Calculated properties

Calculations on Zr4Ti2MoBi in #38 with HSE06 yield a calculated bandgap of 0.00 eV.

Calculations on Co6PtGe4 in P3m1 (-3% biaxial strain in the (0001) plane) with TASK yield a calculated bandgap of 0.00 eV.

With M06-HF, we obtain for ordered Mg0.2Hg0.4Zn0.4Te in #21 a calculated bandgap of 5.81 eV.

With PBEsol, we obtain for TlVBr6 in #216 (remark: doubtful: the gap is so narrow that the bands may be crossed or inverted) a calculated bandgap of 0.13 eV.

With r2SCAN, we obtain for TiMoGe in #62 (at 7.5 GPa) a calculated bandgap of 0.00 eV.

Calculations on Sn3Cd3STe5 in #8 (on the lattice of Sn3Ge3STe5) with PBEsol yield a calculated bandgap of 0.00 eV.

With evGW0@r2SCAN, we obtain for SbNi2GaO6 in R3 a calculated bandgap of 3.03 eV.

With AM05, we obtain for Mg2AlBiO6 in R3 a calculated bandgap of 1.55 eV.

With HSE06, we obtain for TiRuNiSi3 in #160 a calculated bandgap of 0.00 eV.

Calculations on Sr3NiO in #221 with HSE06 yield a calculated bandgap of 0.00 eV.

Calculations on Fe8Pt6CoPd in #2 (at 20 GPa) with HSE06 yield a calculated bandgap of 0.00 eV.

With GLLB-SC, we obtain for Ca2BiNbO6 in #12 (-1% uniaxial strain along [010]) a calculated bandgap of 3.62 eV.

With HSE12s, we obtain for Zr2S in #194 (at 5 GPa) a calculated bandgap of 0.00 eV.

Calculations on Zr2WS2Se4 in #156 with rev-vdW-DF2 yield a calculated bandgap of 0.00 eV.

With MS0, we obtain for TiNi austenite a calculated bandgap of 0.00 eV. In experiments on TiNi (Pm-3m), the band gap is 0 eV (austenite, metallic, no gap).

Calculations on coesite (SiO2) (-0.8% uniaxial strain along [001]) with DD-RSH-CAM (remark: doubtful: a label or description may not fit the structure that was computed) yield a calculated bandgap of 10.45 eV. As measured, unstrained SiO2 (phase not stated) has a band gap of 9.0 eV (300 K).

Calculations on ordered In0.75Ga0.25Sb in #115 with r2SCANh yield a calculated bandgap of 0.35 eV.

With HSE06+D3, we obtain for In2Te3 in Cmc21 a calculated bandgap of 0.80 eV. In the lab, In2Te3 (α, F-43m) shows a band gap of 1.2 eV (0 K).

With PBEsol, we obtain for ordered Hg0.5Mg0.5Se0.5Te0.5 in #156 a calculated bandgap of 0.00 eV.

With HSE06, we obtain for Pt5Ag in #123 a calculated bandgap of 0.00 eV.

Calculations on HfAl2F8 in #12 (on the lattice of HfGa2F8) with DD-RSH-CAM yield a calculated bandgap of 5.83 eV.

With r2SCAN, we obtain for Cd2Zn4Se3Te3 in P3m1 a calculated bandgap of 0.51 eV.

Calculations on MgLa2NbO6 in R-3 with PBEsol+DMFT yield a calculated bandgap of 0.28 eV.

Calculations on ordered AgIn0.5Ga0.5Se2 in #164 with HSE06 yield a calculated bandgap of 0.80 eV. In the lab, AgIn0.5Ga0.5Se2 (alloy, I-42d) shows a band gap of 1.4 eV (optical transmission edge).